Q: What does r2SCAN+D4 give for Sb3AsTe2 in P-3m1?
A: The E_form is 0.0 eV/atom.

Q: What does r2SCAN+U give for LTT Nd2NiO4 (remark: 4f moments left out)?
A: The net spin moment is 0.0 μB per atom.

Task: estimate the r²SCAN result for a (011) slab of ErCo3Si2 in Imma (no spin).
Answer: surface energy per unit area 2.6 J/m²

Task: estimate the r2SCAN+U+rVV10 result for Co2O3 in C2/c.
Answer: interlayer slip barrier per unit area 0.14 meV/Å²

Task: estimate the r2SCAN+rVV10 result for Mg2RuCl6 in C2/m.
Answer: E_form -1.7 eV/atom

Q: What does r²SCAN give for Pa3ZrN4 in Cmmm?
A: The E_form is -1.8 eV/atom.

Task: estimate the r²SCAN result for TiIr5Ga2 in I4/mmm.
Answer: net spin moment 0.0 μB per atom

Q: What does r2SCAN+rVV10 give for a (0001) slab of LaInTe2 in R-3m?
A: The surface energy per unit area is 0.2 J/m².

Q: What does r²SCAN give for Ta7V12WS38 in P3 (remark: the magnetic order is undecided)?
A: The largest site-resolved magnetic moment is 1.60 Bohr magnetons, the volume magnetization μ0M is 0.00 T and the absolute spin polarisation at the Fermi level is 0.00 %.

Task: estimate the r²SCAN result for MgCrO4 in P3121.
Answer: average volume per atom 16 Å3/atom
As measured, MgCrO4 (Cmcm) has a volume of 11.78 Å³/atom (diffraction).

Q: What does r²SCAN give for Cu6RhO8 in P-1?
A: The net spin moment is 0.1 μB per atom.

Q: What does HSE give for BeSi2CN2 in Cm?
A: The net spin moment is 0.0 μB per atom.